First-principles data

We ran DFT-r2SCAN on CdHfO3 (R-3) and found that its atomic volume is 13.1 Å^3/atom.
Measurements on unstrained WSi2 (I4/mmm) find a volume of 13.48 Å³/atom (diffraction). When hexagonal WSi2 (No. 180) (+2% biaxial strain in the (10-10) plane) is calculated with optB88-vdW, the atomic volume is 14.2 Å^3/atom.
When RbScZnBr6 (P312) is calculated with r2SCAN+rVV10, the atomic volume is 33.4 Å^3/atom.
When Cd4Hg2STe5 (P3m1) (+2% biaxial strain in the (0001) plane) is calculated with Stillinger-Weber (force field), the atomic volume is 33.0 Å^3/atom.
In the lab, unstrained Pt2V (Immm) shows a volume of 14.39 Å³/atom (diffraction). We ran DFT-HSE06 on MoPt2-type Pt2V (-0.75% biaxial strain in the (010) plane) and found that its atomic volume is 14.1 Å^3/atom.
Measurements on unstrained NaCl (Fm-3m) find a volume of 22.43 Å³/atom (diffraction). When rock-salt NaCl (Fm-3m) (+0.8% biaxial strain in the (110) plane) is calculated with DFT-r2SCAN, the atomic volume is 22.0 Å^3/atom.
We ran optB88-vdW on Ti3Ir2CoAl3 (P-62m) and found that its atomic volume is 14.8 Å^3/atom.
We ran MACE-MPA-0 (machine-learned potential) on La3Y2LuSb3P3 (Cm) and found that its atomic volume is 28.3 Å^3/atom.
When IrCdRbBr4Cl2 (No. 5) is calculated with DFT-r2SCAN, the atomic volume is 32.9 Å^3/atom.
We ran LAK on RhRuSrP2 (No. 119) and found that its atomic volume is 19.2 Å^3/atom.
When Ga2AlPSb2 (No. 8) is calculated with PET-OMat-S (machine-learned potential), the atomic volume is 27.0 Å^3/atom.
When Cu5Sn2 (P4/mmm) is calculated with DFT-r2SCAN, the atomic volume is 15.5 Å^3/atom.
When Ba2Sc2O5 (C2/m) is calculated with DFT-r2SCAN, the atomic volume is 16.5 Å^3/atom.
When unstrained HgMoO4 (C2/c) is measured, the volume is 13.58 Å³/atom (diffraction). When HgMoO4 (C2/c) (+2.4% uniaxial strain along [100]) is calculated with DFT-r2SCAN, the atomic volume is 13.7 Å^3/atom.
When BiCu2LaO2Se2 (No. 99) is calculated with DFT (LDA), the atomic volume is 16.7 Å^3/atom.
When Ga3Sc2N5 (No. 44) is calculated with PET-MAD-S 1.6 (machine-learned potential), the atomic volume is 12.5 Å^3/atom.
We ran DFT-PBEsol on Zn3NiSc2 (No. 166) and found that its atomic volume is 15.3 Å^3/atom.
When SnSSe (I41md) (+1% uniaxial strain along [110]) is calculated with DFT-PBEsol, the atomic volume is 24.9 Å^3/atom.
We ran DFT (LDA) on Cs3PS3 (No. 160) and found that its atomic volume is 30.4 Å^3/atom.
When HgGa2PbBr4 (C2/m) is calculated with DFT-PBEsol, the atomic volume is 29.0 Å^3/atom.
We ran EAM (force field) on NiCo7Ti4 (No. 10) (at 5 GPa) and found that its atomic volume is 12.7 Å^3/atom.
We ran PET-OMat-S (machine-learned potential) on Zr3Te2Se (No. 155) and found that its atomic volume is 23.0 Å^3/atom.
We ran MACE-MPA-0 (machine-learned potential) on Cu4Li2Pt (No. 139) and found that its atomic volume is 14.2 Å^3/atom.
When GaInN2 (No. 160) (at 4 GPa) is calculated with PET-OMAD-S (machine-learned potential), the atomic volume is 13.1 Å^3/atom.
When Sn2O3 (No. 12) (+1% biaxial strain in the (001) plane) is calculated with r2SCAN+D3(BJ), the atomic volume is 16.0 Å^3/atom.
When Mo3GaC2 (P63/mmc) is calculated with PET-OMAD-S (machine-learned potential), the atomic volume is 12.0 Å^3/atom.
We ran DFT-PBEsol on Al3GaN2PAs (Cm) and found that its atomic volume is 15.3 Å^3/atom.
When Mg3ZnS2SeTe (Pm) is calculated with DFT-PBEsol, the atomic volume is 24.8 Å^3/atom.
Experimentally, GaSe (P63/mmc) at ambient pressure has a volume of 24.13 Å³/atom (diffraction). When β-GaSe (at 2 GPa) is calculated with r2SCAN+D3(BJ), the atomic volume is 23.2 Å^3/atom.
We ran MACE-MPA-0+D3(BJ) (machine-learned potential) on VRb2F4 (No. 139) (+0.5% biaxial strain in the (001) plane) and found that its atomic volume is 18.0 Å^3/atom.
We ran DFT-PBEsol on Ag4Cu (I4/mmm) and found that its atomic volume is 15.6 Å^3/atom.
When NiMg2N2 (No. 69) is calculated with DFT-PBEsol (remark: doubtful: it relaxed to a cell whose proportions differ from the given one's by over 8%), the atomic volume is 11.1 Å^3/atom.